First-principles data

Calculations on CuLiO [I4/mmm] with r2SCAN yield a formation energy of -1.3 eV per atom. As measured, CuLiO (I4/mmm) has a formation enthalpy of -391.9 kJ/mol (powder, 298 K, oxide melt drop solution calorimetry).
With r²SCAN+rVV10, we obtain for TaIn31Sn16S16 [P2] (no spin) a formation energy of -0.2 eV per atom.
Calculations on Rh3Mg5 [I4/mmm] with r2SCAN yield a formation energy of -0.4 eV per atom.
Calculations on SnBe2SiAs4 [I-4] with r²SCAN+rVV10 yield a formation energy of -0.3 eV per atom.
Calculations on Sc4Te2Se3 [C2/m] with r2SCAN yield a formation energy of -1.7 eV per atom.
Calculations on BaHg3Bi2 [C2/m] with r²SCAN+rVV10 yield a formation energy of -0.4 eV per atom.
With r²SCAN+rVV10, we obtain for Y2SbSe [Pmmn] a formation energy of -1.7 eV per atom.
With HSE06, we obtain for Ge4Te3S [Pmn21] a formation energy of -0.1 eV per atom.
With r²SCANh, we obtain for tetragonal InTlTe2 [I4/mcm] a formation energy of -0.5 eV per atom.
With r2SCAN, we obtain for Zr4HfN [C2/c] a formation energy of -0.7 eV per atom.
Calculations on Cr2Ta2O11 [R-3m] with r²SCAN+U+rVV10 yield a formation energy of -2.3 eV per atom.
With r²SCAN+rVV10, we obtain for Ga2SiTe [I-42d] a formation energy of -0.2 eV per atom.
Calculations on In5Pd2Sc4 [P2/m] with r2SCAN yield a formation energy of -0.7 eV per atom.
With PBE0, we obtain for IrY3O6 [R-3] a formation energy of -3.0 eV per atom.
With r2SCAN, we obtain for TaSn [P213] a formation energy of 0.1 eV per atom.
With r2SCAN, we obtain for ScNiCu [Cmcm] a formation energy of -0.4 eV per atom.
With r2SCAN, we obtain for Hf3YBN3 [Pm-3m] a formation energy of -1.7 eV per atom.
Calculations on ZrS3 [P21/m] with r²SCAN+rVV10 yield a formation energy of -1.4 eV per atom. In the lab, ZrS3 (P21/m) shows a formation enthalpy of -619.8 kJ/mol (powder, assessed value from Chemical Thermodynamics of Zirconium).
Calculations on Ir6Y17LuO36 [P1] with r²SCANh yield a formation energy of -3.1 eV per atom.
With r²SCAN+rVV10, we obtain for BiAuK2 [Cmcm] a formation energy of -0.5 eV per atom.
Calculations on Zr36N2F [P-3m1] (NSP calculation) with r2SCAN yield a formation energy of -0.3 eV per atom.
With r²SCAN+U, we obtain for CoTi2O5 [Cmc21] a formation energy of -2.8 eV per atom.
Calculations on NiMg2Sc [I4/mmm] with r2SCAN yield a formation energy of -0.2 eV per atom.
Calculations on P4N3Cl11 [R3] with r²SCAN+rVV10 yield a formation energy of -0.8 eV per atom.